At the DFT-PBEsol level, Au₂CdGeSe₃Te (#8) shows a formation energy of -0.1 eV/atom. According to vdW-DF3-opt2, the Ti-Zn-Rh compound Ti₄ZnRh (#129) has a density of states within about 0.4 eV of the Fermi level of 0.762 states/eV per atom. At the PET-OMat-S (machine-learned potential) level, AgNi2InSb (P3m1) shows an elastic constant C44 of 41.93 GPa, a Poisson's ratio (Hill average) of 0.328, a longitudinal speed of sound in a polycrystal of 4.194 km/s, a transverse speed of sound in a polycrystal of 2.122 km/s and an elastic Debye temperature of 272.8 K. According to HSE03, Cu₄In₃Sn₃Sb₂ (copper indium tin antimonide) (#160) has a density of states within about 0.4 eV of the Fermi level of 0.340 states/eV per atom. According to DFT (r2SCAN), SrTaNO₂ (#26) has an onset of strong absorption (10 per μm) of 3.131 eV, a refractive index at 589 nm of 2.752, an extinction coefficient at 589 nm of 0.204 and a refractive index at 193 nm of 1.964. According to DFT-PBEsol, ZnP₂ (zinc phosphide) (#33) (at 10 GPa) has a mean electron effective mass of 0.44 m_e. According to SevenNet-l3i5 (machine-learned potential), the Ti-Pd-Au compound TiPdAu (#107) (-1% uniaxial strain along [110]) has an energy relative to the unstrained cell of 0.760 meV/atom and a uniaxial stress, positive in tension of -1.524 GPa. According to r²SCAN+rVV10, Nb₃S₂ (niobium sulfide) (#139) has a lattice constant a of 3.339 Å, a lattice constant c of 15.51 Å, a density of 6.582 g/cm³ and a mean distance to the nearest neighbour of 2.567 Å. At the SevenNet-0 (machine-learned potential) level, SrCd5Bi4 (P-3m1) (+1% uniaxial strain along [11-20]) (remark: doubtful: the cells may differ in a second way, such as a distortion that only some of them made, so their differences needn't come from the stated change) shows an energy relative to the unstrained cell of -0.385 meV/atom and a uniaxial stress, positive in tension of 0.121 GPa. At the DFT (r2SCAN) level, the Sc-Ru-Ga-Tl compound Sc₂Ru₄GaTl (#123) shows a volume of 16 Å³/atom. At the SevenNet-0 (machine-learned potential) level, the Cr-Pd compound CrPd₂ (#69) shows a bulk modulus of 213 GPa. According to PET-OMat-S (machine-learned potential), RuIrO₄ (ruthenium iridium oxide) (#65) (+3% uniaxial strain along [010]) has a volume of 11 Å³/atom. At the DFT (LDA) level, Pd₂Se₃ (palladium selenide) (#166) (remark: doubtful: it includes the strain energy of another functional's geometry) shows a formation energy of -0.3 eV/atom. According to DFT-PBEsol, HgSbAs (#156) has a bulk modulus of 41 GPa. According to HSEsol, PdPtFeTe₆ (palladium platinum iron telluride) (#149) has a largest spin moment on one atom of 0.052 μB. According to mBEEF, Ag2MnTeO6 (R3) (remark: doubtful: it includes the strain energy of another functional's geometry) has a formation energy of -1.2 eV/atom. According to DFT (LDA), Cs₂NaZnF₆ (cesium sodium zinc fluoride) (#225) (remark: doubtful: the average over energy may be far from the value at the Fermi level itself, and can even change the other way) has a density of states within about 0.2 eV of the Fermi level of 1.029 states/eV per atom. At the vdW-DF3-opt2 level, InSeBr (P63mc) shows a formation energy of -0.8 eV/atom. According to CAM-B3LYP, CsCuO (cesium copper oxide) (#139) has a bulk modulus of 26 GPa. According to DFT (LDA), Zr3S2SeTe3 (R3) has a density of states within about 0.2 eV of the Fermi level of 0.216 states/eV per atom. According to SevenNet-0 (machine-learned potential), Mo₃GaC₂ (molybdenum gallium carbide) (#194) has a lowest optical phonon at the zone centre (negative if imaginary) of 37.23 cm⁻¹. At the DFT (LDA) level, ordered Al₀.₂Sc₀.₈N (#87) (remark: doubtful: it includes the strain energy of another functional's geometry) shows a formation energy of -2.1 eV/atom. According to PET-OMat-S (machine-learned potential), Ga₃Cu₃SeS₅ (#157) (remark: without LO-TO splitting) has a highest zone-center phonon frequency of 357 cm-1. At the SCAN+rVV10 level, ZrB₁₂ (zirconium boride) (#225) shows a volume of 8 Å³/atom. As measured, it has a volume of 7.82 Å³/atom (293 K, diffraction). According to DFT (r2SCAN), Ni3Ag6Sn2Bi (P3m1) (on the lattice of Ni3Cu6Sn2Bi) has a calculated band gap of 0.0 eV. According to DFT-PBEsol, NaAlSiSe₄ (#82) has a hole mass (harmonic mean over directions) of 1.113 m_e, a shear modulus (Hill average) of 11.83 GPa, a Young's modulus (Hill average) of 30.26 GPa, an elastic constant C11 of 47.53 GPa and an elastic constant C12 of 10.67 GPa. At the hybrid DFT (HSE06) level, body-centered cubic Nb (+1.8% shear strain between [110] and [001]) shows a calculated band gap of 0.0 eV. Experimentally, unstrained Nb (Im-3m) has a band gap of 0 eV (a metal, no gap). According to DFT-PBEsol, ordered Sn₀.₅GeSi₁.₅N₄ (#9) has a formation energy of -0.6 eV/atom. According to hybrid DFT (HSE06), ordered Ba₀.₅Sr₀.₅FeO₃ (#123) (+4.5% shear strain between [001] and [100]) has a largest spin moment on one atom of 3.739 μB. At the PET-OMat-S (machine-learned potential) level, FeVSb₂O₈F₂ (#2) shows a bulk modulus of 67 GPa. According to PBEsol+D3(BJ), SrAgTeCl (#129) has a lowest optical phonon at the zone centre (negative if imaginary) of 41.14 cm⁻¹. At the LDA (VWN) level, Hg₂ZnSe₃ (mercury zinc selenide) (#164) shows a density of states within about 0.2 eV of the Fermi level of 0.479 states/eV per atom.